PET-OMAD-S (machine-learned potential) gives Au4Cu2Zn3 (#12) an atomic volume of 15 Å^3/atom. GGA-PBEsol gives a Sn atom occupying an Al lattice site (Sn_{Al}) (12-fold site) in Co5Al6 (#12) (1 in 18) an average DOS within approximately ±0.4 eV of the Fermi level of 0.471 states/eV per atom. r²SCAN gives a Cl atom occupying an O lattice site (Cl_{O}) (site 4 of 4) in Ba3Sn2O7 (#65) (1 in 14) a substitution energy of 0.9 eV. r²SCAN gives an In atom occupying a Sr lattice site (In_{Sr}) in Sr2CrTaO6 (#87) (1 in 8) (remark: not the ground state; doubtful) a computed HOMO-LUMO gap of 0.577 eV. GGA-PBEsol predicts that a neutral Zn vacancy (V_{Zn}) (site 1 of 2) in Cu2Zn3 (#43) (30-atom cell) (remark: doubtful) has an average DOS within approximately ±0.4 eV of the Fermi level of 0.207 states/eV per atom. HSE06+D3(BJ) gives ZrW2O8 (#12) a computed energy band gap of 4.9 eV. Experiment gives ZrW2O8 (P213) an optical gap of 4.0 eV (at an unstated temperature). r²SCAN predicts that the (11-20) face of Co4Pt2Cu (#166) (3.9 Å film) has a vacuum work function of 4.9 eV. GGA-PBEsol gives rock-salt HoSb an average DOS within approximately ±0.2 eV of the Fermi level of 8.827 states/eV per atom, a Fermi velocity averaged over the Fermi surface of 0.318 10⁵ m/s, a spin polarization near EF of -96.48 % and a max. atomic spin moment ms of 3.609 μ_B. In the lab, HoSb (Fm-3m) shows an ordered moment of 9.3 μB (powder, for Ho, neutron diffraction). HISS+SOC gives a (110)-oriented film of Ba2CaTeO6 (about 12 Å thick, with Se for the outermost O) a computed smallest direct gap of 2.028 eV. DFT-LDA gives the (100) surface of HfTiSi4 (Pmma) (9.0 Å film) a computed energy band gap of 0.0 eV. r²SCAN gives the (110) face of TiTaNiAu (#99) (6.7 Å film) a ⟨dNN⟩ of 2.564 Å, a film thickness t from the outermost nuclear positions of 4.684 Å and a minimum atomic pair distance r_min of 2.431 Å. HSE gives Al3InO6 (C2/m) an atomic volume of 10 Å^3/atom. r2SCAN+SOC gives a Zr atom occupying a Ta lattice site (Zr_{Ta}) in TaWGe (#157) (1 in 9) an average DOS within approximately ±0.4 eV of the Fermi level of 0.428 states/eV per atom. r²SCAN gives IrIn3 (#63) an atomic volume of 21 Å^3/atom. MACE-MPA-0 (machine-learned potential) predicts that a Cd atom occupying an In lattice site (Cd_{In}) in InGaS3 (#169) (1 in 6) has a substitution energy of 0.7 eV. BEEF-vdW gives Ti5WZn2 (#139) (remark: doubtful: it includes the strain energy of another functional's geometry) a heat of formation of -0.1 eV/atom.